crystal	symmetry	case	functional	remark	result	experiment
indium aluminum carbide (InAl2C)	P63/mmc, no. 194	indium-site lead (Pb_In), on 1 of 8 sublattice sites	r2SCAN meta-GGA	-	substitution energy E_sub 0.4 eV	-
Ca-Au-Al-Ga compound Ca2Au10AlGa	P-4m2, no. 115	-	PET-OMAD-S (machine-learned potential)	-	formation enthalpy -0.5 eV/atom	-
potassium lithium copper bromide (KLiCu2Br4)	I222, no. 23	(001) slab, film thickness 4.2 Å	r2SCAN meta-GGA	-	ionization potential (IP) 5.5 eV	-
RbAg3Br6	P1	neutral Br vacancy (site 6 of 6), 30-atom cell, from the pure elements	DFT (PBEsol)	doubtful: a reported test of magnetic order or of stability may not show what is said of it	ΔE_f 0.8 eV	-
CoTeBr	C2/m, no. 12	neutral cobalt self-interstitial (Co_i), supercell of 36 atoms	r2SCAN+rVV10	doubtful	total spin moment per cell 5 Bohr magnetons; largest single-site spin moment (m_max) 2.038 Bohr magnetons	-
niobium vanadium carbide (NbVC)	C2/m, no. 12	(010) slab, film thickness 6.0 Å	HISS	doubtful: it includes the strain energy of another functional's geometry	surface energy γ 3.4 J m-2	-
Hf-V-Pt compound Hf2V3Pt	R-3m, no. 166	neutral vacancy on the platinum sublattice (v_Pt), supercell of 24 atoms	TM	doubtful: the cell isn't fully relaxed	density of states within about 0.4 eV of the Fermi energy 1.064 states/eV per atom	-
TlHSnF6	P1, no. 1	tin-site antimony (Sb_Sn), on 1 of 4 sublattice sites	r2SCAN meta-GGA	-	total spin moment per cell 1 Bohr magnetons; largest single-site spin moment (m_max) 0.174 Bohr magnetons	-
Ni-Au-Sn compound Ni2AuSn	I4/mmm, no. 139	tin-site indium (In_Sn), on 1 of 8 sublattice sites	HSE06 hybrid DFT	doubtful	density of states within about 0.4 eV of the Fermi energy 0.342 states/eV per atom	-
MgHfIr2	Fm-3m	-	r2SCAN meta-GGA	-	average volume per atom 16 Å³ per atom	-
ordered Sr0.25Ca0.75Zn2	P3m1, no. 156	neutral strontium-on-calcium antisite (Sr_Ca) (next to 3 Ca, 1 Sr and 12 Zn), 36-atom host supercell, chemical potentials taken from the elemental phases	r2SCAN+SOC	-	ΔE_f 0.3 eV	-
cobalt platinum nickel silicide (CoPt2Ni2Si4)	P3m1, no. 156	-	DFT-LDA	-	density of states within about 0.2 eV of the Fermi energy 0.473 states/eV per atom	-
tetragonal CeC2	I4/mmm	(110) surface, 13.1 Å film	MACE-MPA-0 (machine-learned potential)	-	surface energy γ 0.8 J m-2	-
cubic Mg2Ge	-	magnesium-site vanadium, on 1 of 32 sublattice sites	r2SCAN meta-GGA	-	lattice parameter a 6.353 Å; average of the 4 shortest interatomic distances from the doping site 2.683 Å; relative variation of the volume per atom -0.616 %	-
cesium lithium manganese oxide (Cs2LiMnO4)	Cmc21, no. 36	manganese-site iron (Fe_Mn), on 1 of 4 sublattice sites	HISS	-	calculated width of the largest electronic gap close to E_F 3.150 eV; calculated gap between the highest occupied and lowest unoccupied levels 3.150 eV; total spin moment per cell 9 Bohr magnetons; largest single-site spin moment (m_max) 2.431 Bohr magnetons	-
Fe-Co-Pt-Ni compound Fe6Co3PtNi2	P4/mmm, no. 123	iron-site zinc (Zn_Fe) (site 2 of 3), 16.7% Zn substitution	LDA (VWN)	-	density of states within about 0.4 eV of the Fermi energy 1.046 states/eV per atom; electron spin polarization in an energy window around E_F -64.43 %; total spin moment per cell 19.88 Bohr magnetons; largest single-site spin moment (m_max) 2.775 Bohr magnetons	-
hafnium vanadium oxide (HfVO4)	C2/m, no. 12	-	MACE-MPA-0 (machine-learned potential)	-	VRH shear modulus G 47.02 GPa; aggregate Young's modulus Y (VRH) 126.5 GPa; isotropic Poisson ratio (VRH) 0.345; speed of sound (longitudinal, polycrystalline) 5.732 km/s; polycrystalline transverse sound velocity 2.788 km/s; Debye temperature Θ_D from the average sound velocity 392.4 K	-
Co2Ni3Al2	C2/m	(100) surface, 3.7 Å film	HISS	doubtful	E_vac − E_F 4.0 eV	-
ordered HgSe0.4Te0.6	I-4m2, no. 119	-	DFT (PBEsol)	-	lowest zone-centre optic mode frequency (negative when imaginary) 15.77 1/cm	-
Cd2Zn3S3Se2(11-20)	R3m, no. 160	film thickness 8.0 Å	DFT (PBEsol)	-	ionization potential (IP) 5.9 eV	-
Ca2Ni3O8	C2/m	(110) surface, 5.0 Å film	HSEsol	-	conduction band minimum below the vacuum level 4.5 eV	-
titanium bismuth aluminum oxide (TiBiAl2O6)	R3, no. 146	titanium-site hafnium (Hf_Ti), on 1 of 4 sublattice sites	BEEF-vdW	-	density of states within about 0.4 eV of the Fermi energy 0.231 states/eV per atom; electron spin polarization in an energy window around E_F 95.13 %; total spin moment per cell 3.999 Bohr magnetons; largest single-site spin moment (m_max) 1.110 Bohr magnetons	-
U-Ir-Ga compound UIrGa5	P4/mmm, no. 123	-	DFT (PBEsol)	-	lattice parameter a 4.285 Å; c-axis length 6.649 Å	a = 4.317, c = 6.745 Å (diffraction)
Mg-La-Pt-Sn compound MgLa2Pt3Sn4	C222, no. 21	-	DFT (PBEsol)	-	density of states within about 0.4 eV of the Fermi energy 0.407 states/eV per atom	-